SrZn4 (I4/mmm) by SevenNet-l3i5 (machine-learned potential) (remark: without LO-TO splitting) => top optical phonon 206 cm⁻¹
γ-Si3N4 (Fd-3m), +3.6% shear strain between [001] and [110] by r2SCAN+D3(BJ) (remark: without LO-TO splitting) => top optical phonon 999 cm⁻¹ [experimental value: unstrained Si3N4 (P63/m): highest zone-centre phonon = 1047 cm⁻¹ (Raman)]
CdZn2SeTe2 (P2), +2.4% uniaxial strain along [010], other dimensions held by LDA (remark: without LO-TO splitting) => top optical phonon 198 cm⁻¹
orthorhombic CsAg₂Br₃ (cesium silver bromide) (Immm) by r2SCAN (remark: without LO-TO splitting) => top optical phonon 147 cm⁻¹
Al4NAs2Sb (I-42m), at 0.5 GPa by PBEsol (remark: without LO-TO splitting) => top optical phonon 591 cm⁻¹
Li2MgZnN2 (R3m) by PET-OMat-S (machine-learned potential) (remark: without LO-TO splitting) => top optical phonon 535 cm⁻¹
Ge3Si7 (Imm2), +1% uniaxial strain along [010], other dimensions held by SevenNet-l3i5 (machine-learned potential) (remark: without LO-TO splitting) => top optical phonon 439 cm⁻¹ [experimental value: Ge3Si7 (alloy, Fd-3m): highest zone-centre phonon = 499 cm⁻¹ (film, Raman)]
orthorhombic SrAg₂PbS₄ (strontium silver lead sulfide) (I222), on the lattice of SrAg2GeS4 by HSE06 (remark: without LO-TO splitting) => top optical phonon 334 cm⁻¹
ZrSnTe4 (I-4) by r2SCAN (remark: without LO-TO splitting) => top optical phonon 223 cm⁻¹
rhombohedral Ta₂MoN₃ (tantalum molybdenum nitride) (R32), +1% uniaxial strain along [0001] by HSE06 (remark: without LO-TO splitting) => top optical phonon 592 cm⁻¹
tetragonal CaNi₃B (calcium nickel boride) (P4mm), on the lattice of CaPt3B by r2SCAN (remark: doubtful: a control may not isolate what it is meant to, or may not be quite as described; without LO-TO splitting) => top optical phonon 436 cm⁻¹
rhombohedral CsNa₂InCl₆ (cesium sodium indium chloride) (R3) by PBEsol (remark: without LO-TO splitting) => top optical phonon 264 cm⁻¹
tetragonal AsNSc₂ (P4/mmm) by PBEsol (remark: without LO-TO splitting) => top optical phonon 398 cm⁻¹
chalcopyrite AgGaS₂, +3% biaxial strain in the (110) plane, other dimensions held by HSE06 (remark: without LO-TO splitting) => top optical phonon 340 cm⁻¹ [experimental value: unstrained AgGaS2 (I-42d): highest zone-centre phonon = 368 cm⁻¹ (a transverse E mode)]
monoclinic ScTaO₄ (scandium tantalum oxide) (P2₁/c) by PET-OMAD-S (machine-learned potential) (remark: without LO-TO splitting) => top optical phonon 836 cm⁻¹
tetragonal Br₂PSbSr₄ (I-4m2) by PBEsol (remark: without LO-TO splitting) => top optical phonon 250 cm⁻¹
BaIn2 (Imma) by r2SCAN (remark: without LO-TO splitting) => top optical phonon 137 cm⁻¹
orthorhombic LaIrPt intermetallic (Imma) by HSE06 (remark: without LO-TO splitting) => top optical phonon 204 cm⁻¹
Mg2Cd3ZnS6 (P-4m2) by PET-MAD-S 1.6 (machine-learned potential) (remark: without LO-TO splitting) => top optical phonon 404 cm⁻¹
rhombohedral Sr₂CuZn intermetallic (R3m), +3.6% uniaxial strain along [11-20], other dimensions held by r2SCAN (remark: without LO-TO splitting) => top optical phonon 156 cm⁻¹
orthorhombic MnIr₂ intermetallic (Cmmm), +3.6% uniaxial strain along [010], other dimensions held by PBEsol (remark: without LO-TO splitting) => top optical phonon 246 cm⁻¹
Cu2HfP2 (P-3m1), at 4 GPa by PBEsol (remark: without LO-TO splitting) => top optical phonon 371 cm⁻¹
hexagonal BP₂Ru₃Sc₃ (P-62m) by PBEsol (remark: without LO-TO splitting) => top optical phonon 475 cm⁻¹
triclinic AgBrCl₃Ga (P1), +2% uniaxial strain along [100], other dimensions held by PET-OMAD-S (machine-learned potential) (remark: without LO-TO splitting) => top optical phonon 349 cm⁻¹